As measured, MgGeO3 (R-3) at ambient pressure has a volume of 9.67 Å³/atom (diffraction).
Task: estimate the PET-MAD-S 1.6 (machine-learned potential) result for ilmenite-type MgGeO3 (R-3) (at 2.5 GPa).
Answer: mean atomic volume 9.6 A^3/atom

When YTaO4 (P2/c) is measured, the Young's modulus is 182 GPa (film, nanoindentation).
Q: What does SevenNet-l3i5 (machine-learned potential) give for YTaO4 (Cmmm)?
A: The isotropic shear modulus μ (Hill approximation) is 72.21 GPa and the Hill Young's modulus EH is 190.0 GPa.

Q: What does DFT-PBEsol give for Hf2SiN4 (No. 227) (remark: without LO-TO splitting)?
A: The ω_max(Γ) is 778 cm-1.

Task: estimate the DFT-PBE result for BaPI (No. 9) (+2.4% biaxial strain in the (010) plane, other dimensions held).
Answer: E(ε) − E(0) 8.092 meV/atom and direction-averaged in-plane stress σip (positive for tension) 1.376 GPa